WReSe3S, sheet
functional: r²SCAN
heat of formation: -0.4 eV per atom

Ga3Al3As4Sb2 (P3m1), neutral native antimony interstitial, 48-site supercell, all Δμ = 0 relative to the elemental phases
functional: HSE
remark: doubtful: it includes the strain energy of another functional's geometry
E_form: 4.7 eV

Fe7Co2 (P-3m1), (0001) surface, 14.6 Å film
functional: r2SCAN+rVV10
DOS within ~0.2 eV of EF: 0.504 states/eV per atom
spin polarization ratio near the Fermi energy: -48.66 %
maximum local spin moment: 3.048 Bohr magnetons

Zr-Ni-Zn compound ZrNiZn3 (P-1), cadmium substituting for zinc (6-fold site), site fraction 1/18
functional: GGA-PBEsol
DOS within ~0.4 eV of EF: 0.553 states/eV per atom

SrCa5Zn6 (C2/m)
functional: GAM
DOS within ~0.4 eV of EF: 0.687 states/eV per atom

ε-trinickel nitride, (11-20) surface, 11.4 Å thick film
functional: GAM
remark: doubtful: it includes the strain energy of another functional's geometry
E_surf: 1.6 J/m^2

stannic sulfide (R-3m), silicon substituting for tin (site 1 of 2), site fraction 1/12
functional: r2SCAN+rVV10
substitutional energy: 0.2 eV

AlB2P2As (P21), neutral phosphorus monovacancy (next to 4 B), 48-site supercell
functional: GGA-PBEsol
total spin magnetic moment of the cell: 1 Bohr magnetons
maximum local spin moment: 0.262 Bohr magnetons

MgPbSSe (P-6m2), neutral lead antisite on the selenium site, 32-site supercell, all Δμ = 0 relative to the elemental phases
functional: HSE
remark: doubtful: it includes the strain energy of another functional's geometry
E_form: 3.6 eV

alpha-UO3 (P-3m1), N substituting for O (2-fold site), 1 in 27
functional: GGA-PBEsol
a-axis length: 3.761 Å
length of lattice vector c: 4.127 Å
⟨dNN⟩ (dopant site, 2-fold coordination): 2.090 Å
lattice volume change on a per-atom basis: 0.241 %

InGa2P2Sb (Cm), neutral Sb-on-In antisite, 36-atom cell, from the pure elements
functional: r²SCAN
E_form: 2.2 eV

calcium metavanadate (C2/m), rhenium substituting for vanadium, with 25% rhenium
functional: HSE
remark: doubtful: the run may have ended in a false, metastable or unconverged electronic or spin state
computed ε(lowest unoccupied) − ε(highest occupied): 0.000 eV

Ti-Co-Pd compound Ti4Co3Pd (C2/m)
functional: PBEsol+DMFT
maximum dynamically screened moment of a d shell in the paramagnetic state: 0.401 Bohr magnetons
largest instantaneous d-shell magnetic moment: 1.640 Bohr magnetons
quasiparticle mass renormalization: 1.482

BeAg2SiSe4 (I-4), cobalt substituting for silver (site 1 of 2), site fraction 1/10
functional: HSE
remark: doubtful
computed largest eigenvalue gap in the neighborhood of the Fermi level: 1.302 eV

Nb4InGaB2 (P-6m2), Hg substituting for Ga, 1 in 4
functional: GGA-PBEsol
substitutional energy: 1.0 eV

Sr-Pb compound SrPb3 (Pm-3m)
functional: SCAN
atomic volume: 31 A^3/atom
measured: SrPb3 (P4/mmm): volume 30.84 Å³/atom (diffraction)

Cd2SSe (I41/amd), neutral native cadmium interstitial, 32-site supercell, all Δμ = 0 relative to the elemental phases
functional: MS2
remark: doubtful: it includes the strain energy of another functional's geometry
E_form: 1.8 eV

Sc-In-Al compound Sc5In2Al (I4/mmm), (100) surface, 6.7 Å thick film
functional: HSE
remark: doubtful: it includes the strain energy of another functional's geometry
E_surf: 1.2 J/m^2

iron cobalt nickel boride Fe4Co3NiB4 (Amm2)
functional: PBEsol+DMFT
maximum dynamically screened moment of a d shell in the paramagnetic state: 0.891 Bohr magnetons
largest instantaneous d-shell magnetic moment: 1.938 Bohr magnetons

AgNCO (P21/m)
functional: PBE0-1/3
computed largest eigenvalue gap in the neighborhood of the Fermi level: 5.929 eV
computed ε(lowest unoccupied) − ε(highest occupied): 5.929 eV

YPt6Ga (P4/mmm), neutral Pt vacancy (next to 8 Pt and 4 Y), 32-atom cell
functional: HSE
DOS within ~0.4 eV of EF: 0.488 states/eV per atom

PoSe3 (Im-3m)
functional: PET-MAD-S 1.6 (machine-learned potential)
atomic volume: 26 A^3/atom

Cd4SSe2Te (R3m), neutral Cd vacancy (next to 3 S and 1 Se), 32-atom cell, from the pure elements
functional: r²SCAN
E_form: 3.6 eV

indium gallium aluminum nitride InGa4Al3N8 (Pm), carbon substituting for nitrogen (site 3 of 8), site fraction 1/16
functional: HSE
remark: doubtful: it includes the strain energy of another functional's geometry
substitutional energy: 4.3 eV

Pb2Sn2SSe3 (R-3m), neutral sulfur monovacancy, 32-site supercell, all Δμ = 0 relative to the elemental phases
functional: GGA-PBEsol
E_form: 2.1 eV

NH4At (P-43m), (110) surface, 12.3 Å thick film
functional: r2SCAN+D3(BJ)
VBM depth below vacuum: 5.1 eV

platinum titanium niobium sulfide PtTiNb2S8 (P3m1), hafnium substituting for niobium (site 2 of 2), site fraction 1/8
functional: EV93
DOS within ~0.4 eV of EF: 0.349 states/eV per atom

zirconium(II) chloride (Fmm2)
functional: LDA
atomic volume: 20 A^3/atom
measured: ZrCl2 (R3m): volume 21.33 Å³/atom (diffraction)

iridium nickel antimonide IrNi2Sb6 (P-31m), (11-20) surface, 6.6 Å thick film
functional: r²SCAN
DOS within ~0.2 eV of EF: 0.580 states/eV per atom

Cs3ReO4 (I-42m)
functional: GGA-PBEsol
C13: 21.69 GPa
C33: 25.28 GPa
C44: 11.24 GPa
Poisson's ratio (Voigt–Reuss–Hill average): 0.329
longitudinal wave velocity of the polycrystalline aggregate: 2.728 km/s
isotropic aggregate VS: 1.376 km/s

Ag-Al compound Ag5Al, thin (10-10)-oriented layer, approximately 9 Å in thickness, {11-20}-oriented in the parent hexagonal frame, copper in place of the outermost silver
functional: vdW-DF3-opt1
remark: doubtful
DOS within ~0.2 eV of EF: 0.353 states/eV per atom

ruthenium palladium phosphide RuPdP (F-43m), (110) surface, 5.9 Å thick film
functional: GGA-PBEsol
DOS within ~0.2 eV of EF: 0.855 states/eV per atom